Calculated properties

PtS (platinous sulfide) (#131), -2.4% (110) biaxial strain
functional: TPSS
theoretical band-gap energy: 0.8 eV
measured: unstrained PtS (P42/mmc): band gap 1.4 eV (powder, diffuse reflectance)

sodium barium platinum oxide (Na2BaPtO4) (#119)
functional: HSE06
remark: doubtful
theoretical band-gap energy: 0.4 eV

ScAu2Zn (P4/mmm)
functional: HSE06
theoretical band-gap energy: 0.0 eV

TiAs2S6 (#146), -0.75% (0001) biaxial strain
functional: r²SCANh+SOC
theoretical band-gap energy: 2.1 eV

CsK2Br3 (P-3m1)
functional: DD-r²SCANH
theoretical band-gap energy: 7.5 eV

VSi3C4 (#8)
functional: PBEsol
theoretical band-gap energy: 0.0 eV

Li4SrP2 (R-3m)
functional: r²SCANh
theoretical band-gap energy: 1.8 eV

intermetallic YZr2Rh3 (#123)
functional: WC
theoretical band-gap energy: 0.0 eV

Li2ZnBr4 (lithium tetrabromozincate) (#111)
functional: DSH
theoretical band-gap energy: 6.8 eV

sodium lithium tin oxide (Na2Li2SnO4) (#12)
functional: TASK
theoretical band-gap energy: 4.3 eV

Hf6CNO (#149), under uniaxial strain of -4.5% in the [1-100] direction
functional: HSE06
theoretical band-gap energy: 0.0 eV

L12 GaFe3 (#221), -1% (001) biaxial strain
functional: HSE03
theoretical band-gap energy: 0.0 eV

cadmium mercury zinc selenide (Cd2HgZnSe4) (#160)
functional: r²SCANh
theoretical band-gap energy: 1.0 eV

CuC2N3 (copper(I) dicyanamide) (#63), biaxially strained by +2% in the (001) plane, cell otherwise fixed
functional: HSE06+D3
theoretical band-gap energy: 4.0 eV

mercury zinc telluride (Hg3Zn2Te5) (#44)
functional: PBEsol
theoretical band-gap energy: 0.0 eV

MnTe (Cmc21), +2.4% uniaxial strain along [100], other dimensions held
functional: HSE06
theoretical band-gap energy: 3.0 eV
measured: unstrained MnTe (P63/mmc): band gap 1.27 eV